Simulation summary

1. monoclinic MgCd$_2$Zn$_4$O$_7$ in Cm: PBEsol minimum optical phonon frequency ω$_{min}$ at the Γ point (imaginary modes negative) 61.83 cm-1
2. BeZnGe2N4 in I-4, at 3 GPa: r2SCAN (remark: without LO-TO splitting) top zone-centre optical mode 777 cm-1
3. Co2NbSi2 in I4/mmm: AM05 volume 12.5 Å³ per atom
4. tetragonal Hf$_3$Ru$_2$Fe in P4/mmm: PBEsol minimum optical phonon frequency ω$_{min}$ at the Γ point (imaginary modes negative) 69.32 cm-1
5. orthorhombic RbAuO$_2$ in Cmcm: r2SCAN a-axis lattice constant 4.673 Å, unit-cell parameter b 12.28 Å, c-axis lattice parameter 6.034 Å, density ρ 6.033 g cm⁻³, ⟨d$_{NN}$⟩ 2.209 Å, Rb–neighbour distance averaged over the 6 closest atoms 2.930 Å; vs experimental value: a = 4.56, b = 12.3, c = 5.96 Å (diffraction, on the paper's own axes), density 6.2 g/cm³ (KCuO2 type, X-ray diffraction)
6. rhombohedral LuInB$_2$O$_6$ in R-3: PBEsol average electron effective mass 0.55 m_0
7. 4Hb-TaS$_2$, (0001)-plane biaxial strain: -1%: r2SCAN+D3(BJ)-ATM volume 19.1 Å³ per atom; vs experimental value: unstrained TaS2 (Fmm2): volume 35.06 Å³/atom (diffraction)
8. triclinic GaB$_4$AsP$_3$Sb in P1: r2SCAN harmonic mean of the directional hole effective masses 0.295 m_0, max. Γ phonon freq. (computed cell) 730.0 cm-1, energy relative to the composition-weighted average of GaB$_4$P$_4$Sb and GaB$_4$As$_4$Sb in their I-4 forms 2.032 meV per atom
9. BiF3 in Cmcm: LDA volume 13.0 Å³ per atom; vs experimental value: BiF3 (Fm-3m): volume 12.09 Å³/atom (295 K, diffraction)
10. tetragonal LaRu$_2$As$_2$ in I4/mmm: rMS-RPBEl volume 18.7 Å³ per atom
11. trigonal Zr$_3$VIn$_2$C$_2$ in P3m1: HSE06 E$_f$ -0.70 eV/atom
12. trigonal GaSiO$_3$ in P-31m: PBEsol E$_f$ -2.35 eV/atom
13. tetragonal HfPdGa$_2$ in P4/mmm: HSE06 minimum optical phonon frequency ω$_{min}$ at the Γ point (imaginary modes negative) 95.23 cm-1
14. NaLiS2 in P-6m2: BEEF-vdW computed E$_g$^dir 1.505 eV
15. tetragonal SrLa$_2$ in I4/mmm: PET-OMat-S (machine-learned potential) volume 42.0 Å³ per atom
16. SrCuO2 in Cmcm, -3% biaxial strain in the (010) plane: r2SCAN a-axis lattice constant 3.489 Å, unit-cell parameter b 16.45 Å, c-axis lattice parameter 3.814 Å, density ρ 5.556 g cm⁻³, ⟨d$_{NN}$⟩ 2.066 Å, smallest first-neighbour distance of oxygen 1.906 Å; vs experimental value: SrCuO2 (Cmcm): a = 3.58, b = 16.33, c = 3.92 Å (on the paper's own axes); unstrained SrCuO2 (Cmcm): density 5.32 g/cm³ (single crystal, X-ray density)
17. orthorhombic Zn$_3$Se$_2$Te in C222: r2SCAN average electron effective mass 0.09 m_0
18. LaNiO2 in P4/mmm, -2.4% biaxial strain in the (001) plane: HSE06 magnetic moment per atom 0.23 μB/atom
19. rhombohedral SrAg$_2$Zn in R3m: rMS-RPBEl volume 25.2 Å³ per atom
20. rhombohedral ScFBrI in R3m: rVV10 max. Γ phonon freq. (computed cell) 310.9 cm-1
21. tetragonal In$_3$PAs$_2$ in I-4m2: PET-MAD-S 1.6 (machine-learned potential) C$_{44}$ 35.29 GPa, ν$_{VRH}$ 0.308, Vickers hardness H$_V$ from an empirical formula 3.887 GPa, longitudinal sound speed in the polycrystalline material 4.191 km s⁻¹, polycrystalline transverse sound velocity 2.206 km s⁻¹, Debye temperature (elastic) 243.4 K
22. cubic NbNi$_5$ in F-43m: HSE06 E$_f$ -0.06 eV/atom
23. rhombohedral BaPbTe$_2$ in R-3m: B3PW91 computed E$_g$^dir 2.622 eV
24. tetragonal Sn$_3$GeO$_8$ in P-4m2, under 5 GPa pressure: HSE06 computed E$_g$^dir 3.800 eV